Calculated properties

HgCdS2 (space group Cm, #8) was studied in GGA-PBE, where its density equals 5.916 g/cm³, its mean distance to the nearest neighbour equals 2.574 Å, its lattice constant a equals 15.57 Å, its lattice constant b equals 4.221 Å, its lattice constant c equals 10.02 Å and its β of the conventional cell equals 105.3 °.
Cs2IBr (space group Fm-3m) was studied in GGA-PBEsol, where its density equals 4.622 g/cm³, its mean distance to the nearest neighbour equals 3.806 Å, its lattice constant a equals 8.790 Å and its mean distance from the I site to its 8 nearest neighbours equals 3.806 Å.
Within GGA-PBE, Pt3P2Se2 (space group I2_13, #199) is found to have a density of 8.119 g/cm³, a mean distance to the nearest neighbour of 2.291 Å, a lattice constant a of 8.701 Å and a mean distance from the P site to its 6 nearest neighbours of 2.558 Å.
Within GGA-PBE, Ti2Sn3O10 (space group P-42_1m, #113) is found to have a density of 5.734 g/cm³, a mean distance to the nearest neighbour of 2.007 Å, a lattice constant a of 4.752 Å and a lattice constant c of 15.70 Å.
Within GGA-PBEsol, orthorhombic NiGe (space group Pnma) is found to have a density of 8.312 g/cm³, a mean distance to the nearest neighbour of 2.324 Å, a lattice constant a of 5.321 Å, a lattice constant b of 3.439 Å, a lattice constant c of 5.735 Å and a mean distance from the Ge site to its 8 nearest neighbours of 2.513 Å. In the lab, NiGe (Pnma) shows a = 5.381, b = 3.428, c = 5.811 Å (diffraction, on the paper's own axes).
wurtzite indium(III) antimonide was studied in GGA-PBE, where its density equals 5.381 g/cm³, its mean distance to the nearest neighbour equals 2.870 Å, its lattice constant a equals 4.679 Å, its lattice constant c equals 7.699 Å and its mean distance from the Sb site to its 4 nearest neighbours equals 2.873 Å. In experiments on InSb (F-43m), the density is 5.789 g/cm³ (single crystal, 293 K). In experiments on InSb (P63mc), a = 4.571, c = 7.522 Å (nanostructure, X-ray diffraction).
TiMo2NbS8 (space group P3m1, #156) was studied in PBE+D3(BJ), where its density equals 4.574 g/cm³, its mean distance to the nearest neighbour equals 2.420 Å, its lattice constant a equals 3.222 Å, its lattice constant c equals 23.79 Å and its mean distance from the Nb site to its 6 nearest neighbours equals 2.448 Å.
Within GGA-PBEsol, CuLaO2 (space group R-3m, #166) is found to have a density of 7.398 g/cm³, a mean distance to the nearest neighbour of 2.387 Å, a lattice constant a of 3.670 Å, a lattice constant c of 13.54 Å and a mean distance from the Cu site to its 6 nearest neighbours of 2.374 Å.
Within GGA-PBE, CdIn2Ge2 (space group I4_1/amd, #141) is found to have a density of 6.333 g/cm³, a mean distance to the nearest neighbour of 2.897 Å, a lattice constant a of 5.148 Å, a lattice constant c of 19.29 Å and a mean distance from the Cd site to its 8 nearest neighbours of 3.039 Å.
Within LDA, lithium selenide (Li2Se) (space group Fm-3m, #225) is found to have a density of 3.068 g/cm³, a mean distance to the nearest neighbour of 2.537 Å, a lattice constant a of 5.858 Å and a mean distance from the Li site to its 4 nearest neighbours of 2.537 Å. In experiments on it, the density is 2.91 g/cm³ and a = 6.017 Å (antifluorite).
CuBiNF (space group P3m1, #156) was studied in PBE+D3(BJ), where its density equals 8.232 g/cm³, its mean distance to the nearest neighbour equals 2.058 Å, its lattice constant a equals 3.265 Å, its lattice constant c equals 6.674 Å and its mean distance from the Cu site to its 3 nearest neighbours equals 1.943 Å.
Within GGA-PBEsol, Sr2CoMoO6 (space group Fm-3m, #225) is found to have a density of 5.902 g/cm³, a mean distance to the nearest neighbour of 2.094 Å, a lattice constant a of 7.827 Å and a mean distance from the Co site to its 6 nearest neighbours of 1.999 Å.
Within GGA-PBE, Co4HfNbSi4 (space group Cmmm, #65) is found to have a density of 7.854 g/cm³, a mean distance to the nearest neighbour of 2.351 Å, a lattice constant a of 5.201 Å, a lattice constant b of 9.681 Å, a lattice constant c of 5.202 Å and a mean distance from the Nb site to its 16 nearest neighbours of 2.942 Å.
InBP2 (space group R3m, #160) was studied in r²SCAN, where its density equals 4.263 g/cm³, its mean distance to the nearest neighbour equals 2.128 Å, its lattice constant a equals 3.670 Å, its lattice constant c equals 18.79 Å and its mean distance from the P site to its first shell of neighbours equals 2.137 Å.
Within GGA-PBEsol, Ni2Ag3Al3 (space group P4mm, #99) is found to have a density of 7.559 g/cm³, a mean distance to the nearest neighbour of 2.571 Å, a lattice constant a of 3.215 Å, a lattice constant c of 11.09 Å and a mean distance from the Ag site to its first shell of neighbours of 2.701 Å.
Within GGA-PBEsol, SrBaMg4Sb4 (space group P2/m) is found to have a density of 4.389 g/cm³, a mean distance to the nearest neighbour of 2.973 Å, a lattice constant a of 7.909 Å, a lattice constant b of 4.733 Å, a lattice constant c of 8.179 Å and a β of the conventional cell of 90.10 °.
Within GGA-PBE, HfNbSi2O8 (space group P-4m2, #115) is found to have a density of 6.119 g/cm³, a mean distance to the nearest neighbour of 1.883 Å, a lattice constant a of 3.367 Å, a lattice constant c of 10.90 Å and a mean distance from the Si site to its 4 nearest neighbours of 1.845 Å.
Within GGA-PBEsol, SrTi2SnS6 (space group P4/mmm, #123) is found to have a density of 3.959 g/cm³, a mean distance to the nearest neighbour of 2.540 Å, a lattice constant a of 4.698 Å, a lattice constant c of 9.398 Å and a mean distance from the Sr site to its 12 nearest neighbours of 3.345 Å.
Ba2BiTaO6 (space group P4/mmm) was studied in GGA-PBE, where its density equals 7.719 g/cm³, its mean distance to the nearest neighbour equals 2.273 Å, its lattice constant a equals 4.331 Å, its lattice constant c equals 8.725 Å and its mean distance from the Ba site to its 12 nearest neighbours equals 3.074 Å.
Within GGA-PBE, cubic niobium mononitride is found to have a density of 8.230 g/cm³, a mean distance to the nearest neighbour of 2.209 Å, a lattice constant a of 4.419 Å and a mean distance from the Nb site to its 6 nearest neighbours of 2.209 Å. Measurements on it find a density of 8360 kg/m³ (cubic) and a = 4.392 Å (NaCl type).
disodium oxide (Na2O) (space group Pn-3m, #224) was studied in GGA-PBE, where its density equals 1.571 g/cm³, its mean distance to the nearest neighbour equals 2.199 Å, its lattice constant a equals 5.079 Å and its mean distance from the Na site to its 2 nearest neighbours equals 2.199 Å. Measurements on Na2O (Fm-3m) find a density of 2.395 g/cm³.
Within rev-vdW-DF2, Zn8S7Se (space group Fmm2, #42) is found to have a density of 4.514 g/cm³, a mean distance to the nearest neighbour of 2.435 Å, a lattice constant a of 7.015 Å, a lattice constant b of 7.055 Å, a lattice constant c of 24.57 Å and a mean distance from the Zn site to its 5 nearest neighbours of 2.508 Å.
Within r²SCAN, Ga3As2Sb (space group P2/m, #10) is found to have a density of 6.479 g/cm³, a mean distance to the nearest neighbour of 2.686 Å, a lattice constant a of 6.686 Å, a lattice constant b of 3.864 Å, a lattice constant c of 9.541 Å and a β of the conventional cell of 90.16 °.
Within rev-vdW-DF2, CrSBr (space group Pmmn) (spins alternating (110) planes) is found to have a density of 4.194 g/cm³ and a mean distance to the nearest neighbour of 2.423 Å. In experiments on CrSBr (Pmmn), the density is 4.099 g/cm³ (single crystal, 294 K, X-ray density, single-crystal X-ray diffraction).
Within GGA-PBE, Ca4Al6O12S (space group I-43m) is found to have a density of 2.410 g/cm³, a mean distance to the nearest neighbour of 1.904 Å, a lattice constant a of 9.096 Å and a mean distance from the Ca site to its 3 nearest neighbours of 2.285 Å.
Within GGA-PBEsol, rock-salt calcium telluride is found to have a density of 4.456 g/cm³, a mean distance to the nearest neighbour of 3.150 Å, a lattice constant a of 6.299 Å and a mean distance from the Ca site to its 6 nearest neighbours of 3.150 Å. In the lab, CaTe (Fm-3m) shows a density of 4.33 g/cm³ (B1) and a = 6.34 Å (rock-salt, 298 K).
Within GGA-PBEsol, Ga3ScO6 (space group R-3, #148) is found to have a density of 5.703 g/cm³, a mean distance to the nearest neighbour of 1.947 Å, a lattice constant a of 5.087 Å and a lattice constant c of 27.29 Å.
rock-salt SrTe (space group Fm-3m) (-2.4% uniaxial strain along [001]) was studied in GGA-PBE, where its density equals 4.789 g/cm³, its mean distance to the nearest neighbour equals 3.281 Å, its shortest distance from Sr to its first shell of neighbours equals 3.281 Å, its longest distance from Sr to its first shell of neighbours equals 3.372 Å and its mean transverse strain equals 0.314 %. In the lab, unstrained SrTe (rock-salt, Fm-3m) shows a density of 4.83 g/cm³.
chalcopyrite copper aluminum sulfide was studied in GGA-PBE, where its density equals 3.419 g/cm³, its mean distance to the nearest neighbour equals 2.291 Å, its lattice constant a equals 5.337 Å, its lattice constant c equals 10.55 Å and its mean distance from the S site to its 4 nearest neighbours equals 2.302 Å. In the lab, CuAlS2 (I-42d) shows a density of 3.45 g/cm³ and a = 5.323, c = 10.44 Å (chalcopyrite, 298 K).
Within r²SCAN, alpha-nickel monosulfide (space group P6_3/mmc, #194) is found to have a density of 5.729 g/cm³, a mean distance to the nearest neighbour of 2.363 Å, a lattice constant a of 3.413 Å, a lattice constant c of 5.216 Å and a mean distance from the S site to its 6 nearest neighbours of 2.363 Å. Experiment gives NiS (P63/mmc) a density of 5.5 g/cm³ (NiAs type) and a = 3.44, c = 5.34 Å (NiAs type, composition may deviate from nominal).
Pd2PSb2Cl (space group P2_1, #4) was studied in r²SCAN, where its density equals 6.970 g/cm³, its mean distance to the nearest neighbour equals 2.527 Å, its lattice constant a equals 6.324 Å, its lattice constant b equals 6.263 Å, its lattice constant c equals 6.341 Å and its β of the conventional cell equals 97.28 °.
InAlN2 (space group C2, #5) was studied in GGA-PBEsol, where its density equals 5.737 g/cm³, its mean distance to the nearest neighbour equals 1.952 Å, its lattice constant a equals 9.867 Å, its lattice constant b equals 6.069 Å, its lattice constant c equals 5.831 Å and its β of the conventional cell equals 122.4 °.